{"formula": "cesium thallium hafnium oxide Cs₃TlHf₂O₆", "sg": "Ama2", "xc": "r2SCAN", "volume [Å³/atom]": 21.1}
{"formula": "lead hafnium chloride PbHfCl₆", "sg": "R3̄", "xc": "r2SCAN+rVV10", "volume [Å³/atom]": 27.3}
{"formula": "indium gallium nitride InGa₄N₅", "sg": "I4̄m2", "xc": "r2SCAN", "volume [Å³/atom]": 12.2}
{"formula": "lanthanum scandium sulfide LaSc₄S₆", "sg": "C2", "xc": "r2SCAN+rVV10", "volume [Å³/atom]": 20.7}
{"formula": "MnCd₂In₄Pb₂ intermetallic", "sg": "Immm", "xc": "r2SCAN", "volume [Å³/atom]": 25.5}
{"formula": "SbTeI", "sg": "C2/m", "xc": "r2SCAN+D4", "volume [Å³/atom]": 36.3, "experiment": "volume = 34.63 Å³/atom (diffraction)"}
{"formula": "zirconium nitride ZrN", "sg": "P6₃/mmc", "xc": "r2SCAN+rVV10", "volume [Å³/atom]": 12.0, "experiment": "ZrN (Fm-3m): volume = 11.99 Å³/atom (diffraction)"}
{"formula": "ZrTiRu₃RhAlSi", "sg": "R3m", "xc": "HSE06", "volume [Å³/atom]": 14.1}
{"formula": "LaZn₁₀Al intermetallic", "sg": "I4₁/amd", "xc": "r2SCAN", "volume [Å³/atom]": 15.8}
{"formula": "MgHBr", "sg": "C2/m", "xc": "r2SCAN+rVV10", "volume [Å³/atom]": 18.5}
{"formula": "Mg₃Te₂Br₂", "sg": "P3̄m1", "xc": "r2SCAN+rVV10", "volume [Å³/atom]": 30.9}
{"formula": "Ta3Ga2", "sg": "P4/mbm", "xc": "r2SCAN+rVV10", "volume [Å³/atom]": 16.3}
{"formula": "Cs₅ScWO₄(BO₃)₂", "sg": "P2₁", "xc": "r2SCAN", "volume [Å³/atom]": 21.2}
{"formula": "TaOBr₃", "sg": "P2₁/m", "xc": "r2SCAN+rVV10", "volume [Å³/atom]": 28.3}
{"formula": "TlCu3Sc2S5", "sg": "Cmcm", "xc": "r2SCAN", "volume [Å³/atom]": 18.4}
{"formula": "chromium titanium niobium oxide CrTiNbO₆", "sg": "P4̄2₁m", "xc": "r2SCAN", "volume [Å³/atom]": 10.7}
{"formula": "CdGa₄ON₄", "sg": "Cmc2₁", "xc": "r2SCAN", "volume [Å³/atom]": 12.2}
{"formula": "thallium palladium platinum telluride Tl₂Pd₃PtTe₆", "sg": "P3̄m1", "xc": "r2SCAN+rVV10", "volume [Å³/atom]": 26.3}
{"formula": "Sr2AgInP2H2", "sg": "Pccm", "xc": "r2SCAN", "volume [Å³/atom]": 19.7}
{"formula": "KYHf3CN4", "sg": "R-3m", "xc": "r2SCAN", "volume [Å³/atom]": 13.8}
{"formula": "hafnium titanium oxide HfTi₅O₆", "sg": "P6̄", "xc": "r2SCAN+U", "volume [Å³/atom]": 10.9}
{"formula": "zirconium beryllium germanide Zr₃Be₂Ge₂", "sg": "Immm", "xc": "r2SCAN", "volume [Å³/atom]": 16.4}
{"formula": "magnesium titanium nitride MgTi₂N₃", "sg": "C2/m", "xc": "r2SCAN", "volume [Å³/atom]": 9.6}
{"formula": "TiAl3", "sg": "I4/mmm", "xc": "r2SCAN", "volume [Å³/atom]": 15.6}